## CoMo5Ta2 (space group Pmmm)
EAM (force field) results
Hill-averaged shear modulus G_H: 92.62 GPa
polycrystalline Young's modulus (Hill): 243.8 GPa
ν_VRH: 0.316
longitudinal sound velocity v_l (polycrystalline): 5.383 km s⁻¹
polycrystalline shear wave velocity: 2.791 km s⁻¹
Debye temperature from elastic constants: 371.3 K

## SnS (space group P21/m)
rev-vdW-DF2 results
Hill-averaged shear modulus G_H: 21.71 GPa
polycrystalline Young's modulus (Hill): 54.16 GPa
ν_VRH: 0.247
lab value: SnS (Pnma): shear modulus = 23.1 GPa (at room temperature, from the speeds of sound, on a sintered polycrystal), Young's modulus = 39.6 GPa (ultrasonic pulse echo), Poisson's ratio = 0.251 (polycrystal, 97% dense, ultrasonic longitudinal and transverse speeds)

## MnNi3Fe4 (space group Pmmm)
r2SCAN results
remark: doubtful
Hill-averaged shear modulus G_H: 43.68 GPa
polycrystalline Young's modulus (Hill): 120.4 GPa
ν_VRH: 0.378
longitudinal sound velocity v_l (polycrystalline): 5.256 km s⁻¹
polycrystalline shear wave velocity: 2.328 km s⁻¹
Debye temperature from elastic constants: 344.5 K

## BaCaO2 (space group P4/mmm)
MACE-MPA-0 (machine-learned potential) results
Hill-averaged shear modulus G_H: 47.66 GPa
polycrystalline Young's modulus (Hill): 119.6 GPa
second-order elastic constant C11: 137.8 GPa
second-order elastic constant C12: 52.77 GPa
second-order elastic constant C13: 47.58 GPa
second-order elastic constant C33: 161.3 GPa